First-principles data

## Sr2ZnGeS5 [Pbca, no. 61]
r²SCAN results
average volume per atom: 23.6 Å3/atom

## Li7O2 [I4/mmm, no. 139]
r²SCAN results
average volume per atom: 12.2 Å3/atom

## Pd2SnBi2 [P21/m]
r²SCAN+rVV10 results
average volume per atom: 22.7 Å3/atom

## Fe4AlGeSi4 [P4/mmm, no. 123]
r²SCAN results
average volume per atom: 11.9 Å3/atom

## Cu2NiO3 [Pmmn, no. 59]
r²SCAN+U+rVV10 results
average volume per atom: 9.6 Å3/atom

## Zn2ZrS4 [Pnnm, no. 58]
r²SCAN+rVV10 results
average volume per atom: 20.6 Å3/atom

## Co12Rh3Pt [R3m, no. 160]
r²SCAN results
average volume per atom: 11.8 Å3/atom

## bismuth ferrite (BiFeO3) [Pm, no. 6]
HSE results
average volume per atom: 13.6 Å3/atom
experiment: BiFeO3 (R3c): volume 12.48 Å³/atom (diffraction)